Simulation summary

Q: What does HSE06 give for In2CuAgSe4 [I-42m]?
A: The calculated band gap is 0.6 eV.
As measured, In2CuAgSe4 (alloy, I-42d) has a band gap of 1.09 eV (film, 300 K, optical transmission).

Task: estimate the rVV10 result for CdMgAt4 [I41/a].
Answer: calculated band gap 1.2 eV

Task: estimate the OFR2 result for NbPtCu2 [P4/mmm].
Answer: calculated band gap 0.0 eV

Q: What does HSE06 give for BiLaNa2S4 [P2/m]?
A: The calculated band gap is 2.5 eV.

Q: What does HSE06 give for B2PSb [C2/m]?
A: The calculated band gap is 0.0 eV.

Task: estimate the r2SCAN result for WRuCu2 [Ama2].
Answer: calculated band gap 0.0 eV

Task: estimate the PBEsol result for MoW3 [Cmmm].
Answer: calculated band gap 0.0 eV

Q: What does HSEsol give for LiZrBi [P4/nmm] (on the lattice of ScZrBi)?
A: The calculated band gap is 0.0 eV.

Q: What does PBEsol give for cadmium metaborate (CdB2O4) [Cccm] (-0.8% uniaxial deformation along [100])?
A: The calculated band gap is 3.1 eV.

Q: What does r2SCAN0 give for AlInAsSb [Pmm2] (under biaxial strain of -2.4% in the (100) plane)?
A: The calculated band gap is 1.9 eV.

Task: estimate the HSE06 result for Ru3Hf3BP2 [P-62m].
Answer: calculated band gap 0.0 eV

Task: estimate the PBEsol result for Sr3Ra3SO5 [Cm].
Answer: calculated band gap 2.8 eV